anisotropic Eliashberg theory in r²SCAN gives LiSc2O3 [Cmmm] a superconducting temperature by anisotropic Eliashberg theory in r2SCAN, with any correction for spin-orbit coupling of 4.8 K.
r2SCAN meta-GGA gives Ge₂Mn₃Sn [P6/mmm, #191] a magnetic moment of 0.0 μB/atom.
HSE06 with independent particles, at long wavelengths gives Fe₂O₃ [C2/m, #12] (wavelength: 206) a long-wave refractive index by independent particles on HSE06's bands of 2.15 and a long-wave birefringence by independent particles on HSE06's bands of 0.051. As measured, Fe2O3 (hematite, R-3c) has a refractive index of 3.22 (at 589 nm) and a size of the birefringence of 0.28 (at 589 nm, approximate).
r2SCAN meta-GGA gives the (0001) surface of FeMn₃Y₂ [R-3m, #166] a surface energy of 1.5 J/m2.
r²SCAN+rVV10 predicts that ternary skutterudite Ge3Ir2S3 [R-3] has a volume of 18 Å³/atom.
r2SCAN meta-GGA gives Bi4WO8Te [P-42m] a density of 8.72 g/cm³, an energy above competing phases of 106 meV/atom and a cohesive energy of 4.43 eV/atom.
DFT (PBEsol) gives Mo2Al3B2 [Cmmm] a formation energy of -0.3 eV/atom.
r2SCAN meta-GGA gives the (10-12) surface of Ag₃Cs₈ [P-3m1, #164] a surface energy of 0.1 J/m2.
a photodiode's simulation (drift-diffusion, with HSE06's gap and AMSET on r²SCAN's bands) gives Ga₃LaO₆ [C2/c, #15] (wavelength: 213, thickness: 1200, diameter: 40, bias: 3, gap: HSE06, bands: semilocal) a photodiode bandwidth of 11.91 GHz, a quantum efficiency at 213 nm of 100 %, a bandwidth-efficiency product of 11.91 GHz and a saturation current density of 1846.9 A/cm².
r²SCAN+rVV10 gives the (001) surface of Br₂F₃LiMoO [P-1, #2] a surface energy of 0.1 J/m2.
r2SCAN meta-GGA predicts that ScTiB4 [P6/mmm] has a resistivity at 300 K of 7 μΩ cm.
r²SCAN+rVV10 predicts that GeRuSe [Pmn21] has a formation energy of -0.4 eV/atom.
HSE06 hybrid DFT gives SnS2 [Fd-3m] a calculated least direct gap of 2.27 eV, a density of 4.29 g/cm³ and an energy above competing phases of 10 meV/atom. Measurements on SnS2 (P-3m1) find a smallest direct gap of 2.88 eV (optical measurement). Measurements on SnS2 (hexagonal, P-3m1) find a density of 4.5 g/cm³.
r²SCAN's bands fitted to HSE06's (with spin-orbit coupling) gives CdCu₂S₄Si [P-42m, #111] (temperature: 600, bands: hse06, doping: 21) a band gap of the bands used, in HSE06 with spin-orbit coupling, negative for an overlap of 2.01 eV.
r2SCAN meta-GGA gives the (210) surface of FeMnSiTi [F-43m, #216] a surface energy of 2.1 J/m2.
r²SCAN+rVV10 gives Tl2SiTe3 [Pnma] a bulk modulus of 23 GPa.